Computed values

PBE gives titanium vanadium oxide (TiVO₄) (I4̄m2, #119) (-3% biaxial strain in (110), no Poisson relaxation) a D(E) averaged from about 0.2 eV below to about 0.2 eV above EF of 0.486 states/eV per atom, a spin polarization near the Fermi level of 89.50 %, a largest local magnetic moment (spin contribution) of 0.917 μ_B and a half-trace of the in-plane stress tensor (compression negative) of -12.27 GPa. r2SCAN predicts that gamma-Ni has a D(E) averaged from about 0.2 eV below to about 0.2 eV above EF of 1.272 states/eV per atom, a Fermi-surface average of vF of 3.453 10⁵ m/s, a spin polarization near the Fermi level of -77.54 %, a GH of 107.6 GPa, a polycrystalline Young's modulus (Hill) of 277.5 GPa and an elastic stiffness constant C11 of 310.6 GPa. Measurements on Ni (Fm-3m) find a shear modulus of 80 GPa, a Young's modulus of 205 GPa (fcc, 288 K) and a C11 of 248.1 GPa (single crystal, 300 K). WC gives FePtNi2 (Pmmm) a D(E) averaged from about 0.2 eV below to about 0.2 eV above EF of 1.039 states/eV per atom, a Fermi-surface average of vF of 2.651 10⁵ m/s, a spin polarization near the Fermi level of -61.35 % and a largest local magnetic moment (spin contribution) of 2.913 μ_B. revTPSS gives InGaPBi (Pmm2) (on the lattice of InAlPBi) (remark: doubtful) a D(E) averaged from about 0.2 eV below to about 0.2 eV above EF of 0.115 states/eV per atom. PBEsol predicts that titanium gallium tin germanide (Ti₂Ga₂SnGe) (P4mm, #99) (+1% [110] uniaxial strain, lateral dimensions fixed) has a D(E) averaged from about 0.2 eV below to about 0.2 eV above EF of 0.666 states/eV per atom, an E(ε) − E(0) of 0.976 meV atom⁻¹ and a longitudinal stress in uniaxial tension (+) or compression (−) of 1.701 GPa. vdW-DF predicts that TiVC2 (R-3m) has a D(E) averaged from about 0.2 eV below to about 0.2 eV above EF of 0.426 states/eV per atom and a Fermi-surface average of vF of 4.018 10⁵ m/s. LDA gives intermetallic Nb₂Mo₄IrPt (Pm, #6) (under uniaxial strain of +0.8% in the [010] direction) a D(E) averaged from about 0.2 eV below to about 0.2 eV above EF of 1.137 states/eV per atom, an E(ε) − E(0) of 1.341 meV atom⁻¹ and a longitudinal stress in uniaxial tension (+) or compression (−) of 3.441 GPa. PBEsol predicts that Nb₂InC MAX phase (+1.5% isotropic strain within the (112̄0) plane) has a D(E) averaged from about 0.2 eV below to about 0.2 eV above EF of 0.456 states/eV per atom, an E(ε) − E(0) of 7.170 meV atom⁻¹ and a half-trace of the in-plane stress tensor (compression negative) of 5.116 GPa. r2SCAN+D3(BJ) gives platinum telluride (PtTe) (R3̄m, #166) (-3.6% isotropic strain within the (101̄0) plane) a D(E) averaged from about 0.2 eV below to about 0.2 eV above EF of 0.450 states/eV per atom, a Fermi-surface average of vF of 8.487 10⁵ m/s, an E(ε) − E(0) of 18.56 meV atom⁻¹ and a half-trace of the in-plane stress tensor (compression negative) of -3.628 GPa. PBEsol gives L10 PtZn (-2.4% isotropic strain within the (001) plane) a D(E) averaged from about 0.2 eV below to about 0.2 eV above EF of 0.234 states/eV per atom, a Fermi-surface average of vF of 11.43 10⁵ m/s and a half-trace of the in-plane stress tensor (compression negative) of -5.455 GPa. r2SCAN gives Sn₂NO (R3̄m, #166) a D(E) averaged from about 0.2 eV below to about 0.2 eV above EF of 0.413 states/eV per atom and a Fermi-surface average of vF of 6.863 10⁵ m/s. LDA predicts that a sheet of molybdenum telluride (MoTe₂) (+6% uniaxial strain along the shortest lattice vector, other dimensions fixed) (remark: doubtful) has a D(E) averaged from about 0.2 eV below to about 0.2 eV above EF of 0.166 states/eV per atom.